PBE run on In2PSb (P3m1, trigonal) finished: lattice constant a = 4.441 Å, lattice constant c = 7.330 Å
PBE run on orthorhombic FeSe2, neutral iron vacancy defect (VFe), supercell size: 24 atoms, chemical potential limit: Se-rich (remark: doubtful) finished: formation energy = 0.72 eV
PBEsol run on CdHgSeTe (R3m, rhombohedral), (11-20) slab, 4.5 Å thick finished: ionization potential = 5.35 eV
rev-vdW-DF2 run on IrPtGe2 (Pmn21, orthorhombic), (100) slab, 3.7 Å thick finished: density of states within about 0.4 eV of the Fermi level = 0.679 states/eV per atom
PBE run on TaNb3 (Fm-3m, cubic), (110) slab, 4.7 Å thick finished: density of states within about 0.2 eV of the Fermi level = 1.368 states/eV per atom
PBEsol run on MgZn2O3 (Immm, orthorhombic) finished: lattice constant a = 3.010 Å, lattice constant b = 4.251 Å, lattice constant c = 9.001 Å, density = 5.855 g/cm³, mean distance to the nearest neighbour = 2.116 Å, shortest distance between two atoms = 2.107 Å
PBE run on NiO, sheet finished: calculated band gap = 0.00 eV
PBE run on As (Cmce) finished: density of states within about 0.2 eV of the Fermi level = 0.078 states/eV per atom
PBEsol run on Ta2O5 (Cmmm, orthorhombic), (010) slab, 13.1 Å thick finished: calculated smallest direct gap = 1.994 eV [observed: bulk Ta2O5 (Amm2): band gap = 4.0 eV (powder, diffuse reflectance)]
WC run on HfZrN2 (P-6m2, hexagonal), substitutional carbon impurity at the nitrogen site (CN), 12.5% C substitution finished: density of states within about 0.4 eV of the Fermi level = 0.249 states/eV per atom
HSE06@PBE run on SiC (P-6m2, hexagonal), 2D slab, 1L nanosheet finished: ionization potential = 5.50 eV [observed: SiC (cubic, F-43m): ionisation energy = 7 eV (photoemission threshold)]
PBE run on InGaPAs (Pm), (010) surface, 6.1 Å film finished: ionization potential = 5.12 eV
PBE run on TiTaAlC (P-3m1) finished: volume = 14.2 Å³ per atom
MS2 run on γ-SnF2, (101) slab, 8.6 Å thick finished: electron affinity = 2.51 eV
PBEsol run on PbSb2O6-type CaSb2O6, (11-20) slab, 10.5 Å thick finished: ionization potential = 7.21 eV
PBE0@PBE run on SnGeN2 (Ima2, orthorhombic), (010) slab, 11.7 Å thick finished: calculated smallest direct gap = 2.347 eV
revPBE run on fcc Pd, (111) slab, 4.5 Å thick (remark: doubtful: it includes the strain energy of another functional's geometry) finished: surface energy = 1.22 J/m² [observed: Pd (fcc, Fm-3m): mean surface energy = 2.1 J/m²]
PBE run on Rb2S, (111) thin film, ~9 Å thick finished: electron affinity = 1.17 eV
SevenNet-0+D3(BJ) (machine-learned potential) run on Al2AsSb (P3m1, trigonal), neutral antimony vacancy defect (VSb), 36-atom cell, chemical potentials of the pure elements finished: formation energy = 1.92 eV
r²SCAN run on RuAsN (Pmn21), (100) surface, 7.1 Å film (remark: doubtful: it includes the strain energy of another functional's geometry) finished: surface energy = 1.58 J/m²
optB88-vdW run on TiMo2Si6 (C222, orthorhombic), neutral titanium vacancy defect (VTi), 36-site supercell finished: density of states within about 0.4 eV of the Fermi level = 0.298 states/eV per atom
rev-vdW-DF2 run on Mo3ReS5Te3 (Pm, monoclinic) finished: mean distance from Te to its 3 nearest neighbours = 2.725 Å
PBEsol run on InGaAl2N4 (P3m1, trigonal), (11-20) slab, 4.8 Å thick finished: ionization potential = 5.36 eV
PET-OMat-S (machine-learned potential) run on zinc blende AlSb, neutral aluminum vacancy defect (VAl), supercell size: 54 atoms, chemical potential limit: Sb-rich finished: formation energy = 2.08 eV
WC run on SnGeSi4 (Imm2), (010) surface, 6.0 Å film, hydrogen-capped (remark: doubtful: it includes the strain energy of another functional's geometry) finished: surface energy relative to the bulk and H2 molecules = 0.195 J/m²
r²SCAN run on Zr2TiPtSi4 (Pm), neutral Pt-on-Si antisite (next to 2 Pt, 3 Si, 1 Ti and 4 Zr), 32-atom cell (remark: doubtful: the average over energy may be far from the value at the Fermi level itself, and can even change the other way) finished: density of states within about 0.4 eV of the Fermi level = 0.523 states/eV per atom
PBEsol run on cubic Ag2O (Pn-3m) finished: formation energy = -0.04 eV per atom [observed: formation enthalpy = -31.1 kJ/mol (298.15 K)]
PBE run on Na2BrCl (P4/mmm) finished: shear modulus (Hill average) = 12.74 GPa, Young's modulus (Hill average) = 31.93 GPa, highest zone-centre vibration of the computed cell = 164.7 cm⁻¹, energy of mixing from NaCl and NaBr in the Fm-3m structure = 11.47 meV/atom, Poisson's ratio (Hill average) = 0.253, longitudinal speed of sound in a polycrystal = 3.810 km/s
LDA run on Hf2CN (P4/mmm, tetragonal) finished: transverse speed of sound in a polycrystal = 3.918 km/s, elastic Debye temperature = 570.0 K
PBE run on IrCo (R-3m), (11-20) surface, 6.5 Å film finished: net magnetic moment = 0.92 μB per atom
PBEsol run on Al3Sb2P (Cmc21, orthorhombic), (100) slab, 12.5 Å thick finished: ionization potential = 5.16 eV
LDA run on Zr3C2 (R-3c), (0001) surface, 8.0 Å film finished: density of states within about 0.4 eV of the Fermi level = 0.893 states/eV per atom